Calculated properties

| Crystal | Space group | Case | Functional | Remark | Result | expt. |
|---|---|---|---|---|---|---|
| SrAu2In2 | Pnma | - | r2SCAN+rVV10 | - | modulus of rigidity (G) 22 GPa; Young's modulus of elasticity 59 GPa | - |
| AgInTeSe | Cc, no. 9 | - | hybrid DFT (HSE06) | - | calculated minimum direct energy gap 0.92 eV; calculated Eg^SOC 0.78 eV | - |
| Pb3(BO3)2 | C2/m, no. 12 | - | r2SCAN+rVV10 | with spin-orbit coupling | decomposition energy (negative if stable) 37 meV/atom | - |
| IrSb2 | P21/c, no. 14 | start: r²SCAN | GW (G₀W₀@r2SCAN) | - | calculated band gap Eg 0.81 eV | band gap 0.98 eV (polycrystal, from high-temperature transport measurements) |
| CsCl-type LaIn | Pm-3m | - | DFT (PBEsol) | - | compression modulus 54 GPa | - |
| Sr15CdIn16O40 | P1, no. 1 | - | r2SCANh | - | magnetization M 0.00 Bohr magnetons per atom | - |
| RuPt15Si8 | F-43m, no. 216 | - | DFT (PBEsol) | - | compression modulus 236 GPa | - |
| MgNbPt2 | I4/mmm, no. 139 | - | DFT (r2SCAN) | - | mass density 13.05 g cm⁻³; decomposition energy (negative if stable) 178 meV/atom; crystal binding energy relative to isolated atoms 5.51 eV/atom; total density of states (TDOS) at EF 0.43 per eV per atom | - |
| In2BiSe | P-3m1 | (11-21) surface | r2SCAN+rVV10 | - | WF 4.40 eV | - |
| Zr5Ge2C3 | R-3m, no. 166 | - | DFT (r2SCAN) | - | volume per atom 15.9 Å^3/atom | - |
| SrNi2(AsO4)2 | R-3, no. 148 | - | r2SCAN+U | - | magnetization M 0.00 Bohr magnetons per atom | - |
| NiPd2Te2 | Ibam, no. 72 | (0 1 0) surface, slab: large | DFT (r2SCAN) | - | O adsorption energy (r2SCAN) 2.48 eV | - |
| ordered In0.5Ga0.5O | Ima2, no. 46 | (1 1 0) surface | DFT (r2SCAN) | - | surface energy σ 0.50 J m⁻² | - |
| MnFeSi2 | P21 | (100) surface | RPBE | - | Ead of O using RPBE -0.372 eV | - |
| Sr5Pb3 | I4/mcm | - | DFT (r2SCAN) | - | E_form -0.71 eV/atom | - |
| ErCu8Al4 | I4/mmm, no. 139 | - | DFT (r2SCAN) | - | volume per atom 13.7 Å^3/atom | - |
| NaGdMgWO6 | P21, no. 4 | - | r2SCAN (on a learned potential's structures, which DFT didn't relax again where its forces were small, with any size correction from that potential's own relaxations) | - | interstitial H migration barrier along the lowest-energy path 0.526 eV | - |
| Tl2GeO3 | Cmc21, no. 36 | - | r2SCAN+rVV10 | - | calculated band gap Eg 2.75 eV | - |
| PdSe2 | C2/c, no. 15 | - | r2SCANh | - | calculated minimum direct energy gap 0.86 eV; mass density 6.95 g cm⁻³; decomposition energy (negative if stable) 19 meV/atom | PdSe2 (distorted pyrite-type orthorhombic, Pbca): density 6.77 g/cm³ |
| La5Ru2 | C2/c, no. 15 | (1 1 1) surface | DFT (r2SCAN) | - | surface energy σ 0.73 J m⁻² | - |
| RbPt4Ge4 | I4/m, no. 87 | (1 3 0) surface | DFT (r2SCAN) | - | WF 3.76 eV | - |
| ordered Sc0.125Al0.875TiN2 | P-1, no. 2 | - | DFT (r2SCAN) | - | compression modulus 274 GPa | - |
| MgCdTe2 | P-4m2 | (100) surface, against: CdTe | HSE06, as a correction to r2SCAN+rVV10 | - | ionization potential from the HSE06 hybrid functional 6.08 eV; HSE06 electron affinity 3.75 eV | - |
| CdIn2GeN4 | I-42m, no. 121 | (1 0 2) surface | DFT (r2SCAN) | - | surface energy σ 1.62 J m⁻² | - |
| ScMo2O6 | P21, no. 4 | - | r2SCAN+U | - | volume per atom 11.6 Å^3/atom | - |
| InSbO4 | Cmmm | - | DFT (r2SCAN) | - | E_form -1.70 eV/atom | - |
| CoCu3Al6 | P3m1, no. 156 | (11-20) surface | RPBE | - | non-dissociative H2 adsorption energy with the RPBE functional -0.32 eV | - |
| ZnAlPS | R3m, no. 160 | - | the study of doping limits (r2SCAN, against HSE06's band edges) | - | upper limit of the Fermi level under n-type doping, measured down from the CBM 0.685 eV; p-type doping limit above the VBM 0.73 eV | - |
| VCrGeC | P-3m1 | - | DFT (PBEsol) | - | mass density 6.96 g cm⁻³; decomposition energy (negative if stable) 7 meV/atom; total density of states (TDOS) at EF 0.79 per eV per atom | - |
| Nb18ZnSi6C5 | C2/m, no. 12 | no spin | DFT (r2SCAN) | - | calculated band gap Eg 0.00 eV | - |
| NaCl-type CaSe | - | - | G₀W₀@r2SCAN | - | offset of the lowest direct bandgap above the fundamental bandgap in one-shot GW before excitonic corrections 1.02 eV | - |
| Sr2MnMoO6 | P21/c, no. 14 | - | r2SCAN+U | - | modulus of rigidity (G) 63 GPa; Young's modulus of elasticity 164 GPa | - |